First-principles data

Task: estimate the rev-vdW-DF2 result for TiMnO₂Br₂ [Pmm2, no. 25].
Answer: longest Br bond length in the first coordination shell 2.603 Å

Task: estimate the DFT (PBE) result for HfVOs4 [P63/mmc].
Answer: largest local magnetic moment (spin contribution) 0.000 μB

Q: What does DFT (PBEsol) give for TaTiSi₄ [Amm2, no. 38]?
A: The cell volume per atom is 14.3 Å^3/atom.

Task: estimate the DFT (PBE) result for GaPd₃Pb₂ [R3̄m, no. 166].
Answer: heat of formation -0.30 eV atom⁻¹

Task: estimate the DFT (PBEsol) result for NiTiGe₂ [Pmn2₁, no. 31] ((001)-plane biaxial strain: -1.5%).
Answer: cell volume per atom 14.0 Å^3/atom

Q: What does DFT (PBEsol) give for NbCoSn [F-43m] (+1.5% biaxial strain in the (001) plane) (remark: without LO-TO splitting)?
A: The highest Γ-point phonon frequency is 250 1/cm.

Task: estimate the GW (G0W0 from PBE) result for hexagonal LaCl3 [P63/m] (-2.4% biaxial strain in the (0001) plane).
Answer: calculated band gap 7.31 eV
Experimentally, unstrained LaCl3 (P63/m) has an optical gap of 6.53 eV (10 K, luminescence excitation spectrum).

Q: What does DFT-LDA give for HgMgI₄ [P4̄m2, no. 115] ((001)-plane biaxial strain: -0.75%)?
A: The calculated direct band gap is 1.572 eV.

Q: What does DFT (r2SCAN) give for RuTiSr₂O₆ [P4/mmm, no. 123] (at 10 gigapascals) (remark: doubtful)?
A: The near-Fermi-level density of states (DOS, window half-width ≈ 0.2 eV) is 0.133 states/eV per atom and the spin polarization near the Fermi level is -81.32 %.

Task: estimate the MACE-MPA-0 (machine-learned potential) result for MgSr₄Li [I422, no. 97] (remark: without LO-TO splitting).
Answer: highest Γ-point phonon frequency 221 1/cm

Task: estimate the DFT (PBE) result for L12 Ni₃Ge (remark: doubtful).
Answer: near-Fermi-level density of states (DOS, window half-width ≈ 0.2 eV) 0.483 states/eV per atom

Task: estimate the DFT (PBE) result for Hg₂Pt₂O₇ [Fd3̄m, no. 227] (+2% strain along [001], no Poisson relaxation).
Answer: energy relative to the unstrained structure 3.407 meV per atom and uniaxial stress (tension positive) 4.660 GPa

Q: What does DFT (PBE) give for ZnInGaO₄ (indium gallium zinc oxide) [Imma, no. 74]?
A: The theoretical density is 6.182 g/cm^3, the avg. NN distance r_NN is 2.051 Å, the unit-cell parameter a is 6.133 Å, the lattice parameter b is 6.274 Å, the lattice parameter c is 8.765 Å and the Zn-site bond length averaged over the 4 nearest neighbours is 2.041 Å.
Experiment gives ZnInGaO4 (R-3m) a density of 6.1 g/cm³ (single crystal, epitaxial film, X-ray reflectivity).

Q: What does DFT (PBEsol) give for Ni4Ag5Sn3 [P3m1] (at 1.5 GPa)?
A: The cell volume per atom is 15.4 Å^3/atom.

Task: estimate the r²SCAN0 result for Cr₂CuAgO₄ [C2/m, no. 12].
Answer: calculated band gap 4.15 eV

Task: estimate the PET-OMat-S (machine-learned potential) result for Mo₅W₃N₈ [P3m1, no. 156].
Answer: B_0 361 GPa

Task: estimate the DFT (PBE) result for Ru [Im-3m].
Answer: theoretical density 11.79 g/cm^3, avg. NN distance r_NN 2.644 Å, unit-cell parameter a 3.053 Å and Ru-site bond length averaged over the 8 nearest neighbours 2.644 Å
As measured, Ru (hcp, P63/mmc) has a density of 12.41 g/cm³ (298 K).

Task: estimate the DFT (PBEsol) result for 21R-silicon carbide [R3m, no. 160] (+0.75% [11̄00] uniaxial strain).
Answer: cell volume per atom 10.4 Å^3/atom
Measurements on unstrained SiC (P3m1) find a volume of 10.35 Å³/atom (diffraction).

Task: estimate the SevenNet-0 (machine-learned potential) result for α-cesium chloride [Pm3̄m, no. 221].
Answer: cell volume per atom 37.3 Å^3/atom
When CsCl (Pm-3m) is measured, the volume is 34.84 Å³/atom (diffraction).

Task: estimate the DFT (r2SCAN) result for Mg₃SeTe₂ [C222, no. 21].
Answer: cell volume per atom 27.6 Å^3/atom

Task: estimate the DFT (PBE) result for CrMo₃Hf₉As [P6₃/mmc, no. 194].
Answer: largest local magnetic moment (spin contribution) 0.000 μB

Q: What does DFT (PBE) give for LiNaC₂ [Imm2, no. 44] (+3% biaxial strain parallel to (010), zero out-of-plane strain)?
A: The conduction-band effective mass is 0.80 m_e.

Q: What does DFT (PBEsol) give for Al₁₀CoTa [R3̄, no. 148] ((0001)-plane biaxial strain: -1.6%)?
A: The cell volume per atom is 14.8 Å^3/atom.

Q: What does DFT (PBEsol) give for Cr2VTe4 [C2/m] (-1% biaxial strain in the (001) plane)?
A: The cell volume per atom is 22.0 Å^3/atom.

Task: estimate the DFT (PBEsol) result for hcp Al [P63/mmc].
Answer: wavenumber of the lowest-lying optical phonon at the Brillouin zone centre (negative if imaginary) 146.3 1/cm

Task: estimate the rSCAN result for rock-salt tin selenide ((110)-plane biaxial strain: -2.4%).
Answer: cell volume per atom 26.3 Å^3/atom
Experiment gives unstrained SnSe (Fm-3m) a volume of 27.27 Å³/atom (diffraction).

Q: What does DFT (r2SCAN) give for HgTe (mercury telluride) [P6₃mc, no. 186]?
A: The cell volume per atom is 35.6 Å^3/atom.
When HgTe (F-43m) is measured, the volume is 33.70 Å³/atom (diffraction).

Task: estimate the DFT (PBEsol) result for γ-silicon nitride [Fd3̄m, no. 227] (at 4 gigapascals).
Answer: theoretical density 4.061 g/cm^3, avg. NN distance r_NN 1.798 Å and shortest distance between silicon and a neighbouring atom 1.769 Å
As measured, Si3N4 (γ, Fd-3m) at ambient pressure has a density of 3.93 g/cm³ (structural data).

Q: What does DFT (PBE) give for Mo₂Ti₂CN₃ [P3m1, no. 156] (-1.5% strain along [0001], no Poisson relaxation)?
A: The energy relative to the unstrained structure is 5.274 meV per atom and the uniaxial stress (tension positive) is -10.92 GPa.

Q: What does PET-OMat-S (machine-learned potential) give for VLiTe₂ [R3̄m, no. 166]?
A: The C44 is 14.07 GPa, the Poisson's ratio (Voigt–Reuss–Hill average) is 0.320, the longitudinal sound velocity v_l (polycrystalline) is 3.043 km/s, the aggregate shear-wave velocity V_S is 1.565 km/s and the Debye temperature (elastic) is 181.8 K.

Task: estimate the DFT (PBE) result for WLiKCl₆ [F4̄3m, no. 216].
Answer: calculated band gap 0.00 eV

Q: What does r²SCAN+D3(BJ) give for trigonal Se [P3221] (at 0.5 GPa)?
A: The cell volume per atom is 26.0 Å^3/atom.
As measured, Se (P3221) at ambient pressure has a volume of 27.10 Å³/atom (diffraction).